DFT results

Calculations on Ba2AsCl [R-3m] with PBEsol yield a second-order elastic constant C<sub>33</sub> of 32.86 GPa, a second-order elastic constant C<sub>44</sub> of 18.80 GPa, a Poisson's ratio ν<sub>H</sub> in the Hill approximation of 0.260, a polycrystalline P-wave velocity of 3.312 km/s, an aggregate shear-wave velocity V<sub>S</sub> of 1.887 km/s and a Debye temperature (elastic) of 190.8 K.
Calculations on cubic ZrMnF<sub>6</sub> (+0.5% biaxial strain in the (001) plane) with PBE0 (remark: without LO-TO splitting) yield a maximum zone-center phonon frequency (no LO-TO splitting) of 637 cm^-1.
With B3LYP, we obtain for Sn4Se2STe [Cmmm] (on the lattice of Pb4Se2STe) a calculated minimum direct energy gap of 0.769 eV.
With LDA, we obtain for Ta3InB [Pm-3m] a density of states within about 0.2 eV of the Fermi energy of 1.002 states/eV per atom.
With r2SCAN, we obtain for Cu<sub>5</sub>Ti [F-43m] a density of states within about 0.2 eV of the Fermi energy of 0.670 states/eV per atom, a directionally averaged bare plasma frequency of 3.711 eV and a mean ρ<sub>0</sub> × λ over crystal directions of 10.02 10⁻¹⁶ Ω m².
Calculations on MgHfGa2 [P4/mmm] with SOGGA yield a lowest zone-center optical phonon frequency (negative if imaginary) of 128.6 cm^-1.
Calculations on AgZn<sub>2</sub>BaGe [I4mm] (on the lattice of BaMg2AgGe) with BEEF-vdW yield a density of states within about 0.2 eV of the Fermi energy of 0.445 states/eV per atom.
With LDA, we obtain for SnAgCuY<sub>2</sub> [Amm2] (at 6 GPa) a calculated band-gap energy of 0.0 eV.
With r²SCAN+SOC, we obtain for Zn<sub>4</sub>V<sub>3</sub> [P6/mmm] a calculated band-gap energy of 0.0 eV.
Calculations on In<sub>3</sub>Al<sub>2</sub>As<sub>3</sub>Bi<sub>2</sub> [R3m] with PBEsol yield a Hill shear modulus of 23.47 GPa, a polycrystalline Young's modulus (Hill) of 60.80 GPa, a second-order elastic constant C<sub>11</sub> of 85.69 GPa, a second-order elastic constant C<sub>12</sub> of 32.70 GPa, a second-order elastic constant C<sub>13</sub> of 28.46 GPa and a second-order elastic constant C<sub>33</sub> of 94.76 GPa.
Calculations on ZnHg<sub>2</sub>SSe<sub>2</sub> [Imm2] with PBEsol yield a bulk modulus of 58 GPa.
With HISS+SOC, we obtain for Ag4TiTe4 [I-42m] (-3% biaxial strain in the (110) plane) an average volume per atom of 29 Å³/atom.
Calculations on MgCa<sub>2</sub>Te<sub>3</sub> [Cmcm] with r2SCAN (remark: doubtful: the cell and its end members may not have kept one structure) yield a ΔH<sub>mix</sub> relative to MgTe (P63mc) and CaTe (P63mc) of 42.30 meV per atom.
Calculations on AlCuPtTi [F-43m] (on the lattice of TiNiCuAl) with r2SCAN yield a mean NN distance of 2.559 angstrom and an average Pt-site bond length (8 nearest neighbors) of 2.559 angstrom.
Calculations on Pt4Pd3In [I4/mmm] with PBEsol yield an average volume per atom of 15 Å³/atom.
With HSE06, we obtain for ordered HgS<sub>0.25</sub>Te<sub>0.75</sub> [P3m1] an enthalpy of formation of -0.2 eV/atom.
Calculations on Ti2Li [I4/mmm] with PET-OMAD-S (machine-learned potential) yield a lowest zone-center optical phonon frequency (negative if imaginary) of 172.2 cm^-1.
Calculations on Sn<sub>4</sub>Cu<sub>2</sub>Bi [R-3m] with PBEsol (remark: doubtful) yield a density of states within about 0.2 eV of the Fermi energy of 0.439 states/eV per atom.
With r2SCAN, we obtain for orthorhombic SnCd<sub>2</sub>O<sub>4</sub> a lattice parameter a of 5.587 angstrom, a lattice parameter b of 9.934 angstrom, a lattice parameter c of 3.200 angstrom, a calculated density of 7.621 g cm⁻³, a mean NN distance of 2.129 angstrom and a minimum distance from O to its nearest neighbors of 2.052 angstrom. In experiments on SnCd2O4 (Pbam), a = 5.546, b = 9.888, c = 3.193 Å (diffraction, on the paper's own axes).
With PBEsol+DMFT, we obtain for Cu2AgNi3O6 [C2/m] a calculated band-gap energy of 0.0 eV.
With optB88-vdW, we obtain for Si<sub>2</sub>CSn [Fmm2] (+3.6% biaxial strain in the (001) plane, other dimensions held) an elastic strain energy of 30.91 meV per atom and a mean in-plane stress (negative in compression) of 6.512 GPa.
Calculations on MgSiO3 [R32] with evGW@r²SCAN yield a calculated minimum direct energy gap of 9.203 eV. As measured, MgSiO3 (enstatite, Pbca) has a band gap of 8.8 eV (300 K, normal-incidence specular reflectance).
Calculations on HfSr<sub>2</sub>Se<sub>4</sub> [Pbam] (on the lattice of Sr2HfS4) with PBEsol (remark: without LO-TO splitting) yield a maximum zone-center phonon frequency (no LO-TO splitting) of 235 cm^-1.
Calculations on Ga<sub>3</sub>Co<sub>4</sub>Fe [P4/mmm] with PBEsol+DMFT yield a largest lasting magnetic moment of any d shell in the paramagnetic regime of 2.521 μB and a maximum instantaneous local moment of a d shell of 2.745 μB.
With RPA@r²SCAN, we obtain for ordered Si<sub>0.5</sub>Ge<sub>0.5</sub> [Pmma] an E − E<sub>ZB</sub> of 0.51 meV per atom.
With MS0, we obtain for 1T-VTe<sub>2</sub> [P-3m1] a net magnetic moment μ of 0.4 μB per atom.
With PBEsol, we obtain for In<sub>4</sub>Ru<sub>3</sub>FeSc<sub>4</sub> [Imm2] an average volume per atom of 17 Å³/atom.
Calculations on PbGe [Cm] with LDA yield a density of states within about 0.2 eV of the Fermi energy of 0.319 states/eV per atom.
With HSE06, we obtain for Rh<sub>6</sub>Sc<sub>2</sub>B [Fm-3m] a calculated band-gap energy of 0.0 eV.
Calculations on ordered Ag<sub>5</sub>Si<sub>0.5</sub>Ge<sub>0.5</sub> [Imm2] with PBEsol yield an average volume per atom of 16 Å³/atom.
Calculations on CaCsP [P4/nmm] with LDA yield a static relative permittivity of 12.
Calculations on Al<sub>7</sub>As<sub>4</sub>Sb<sub>3</sub> [R3m] with PBEsol yield a lowest zone-center optical phonon frequency (negative if imaginary) of 32.35 cm^-1, a mean κ<sub>lat</sub> (T = 300 K) of 24.23 W/mK, a κ<sub>lat</sub> ⊥ c at 300 K of 28.31 W/mK, a lattice thermal conductivity parallel to c (300 K) of 16.08 W/mK and an average lattice thermal conductivity of the isotopically pure crystal at 300 K of 24.46 W/mK.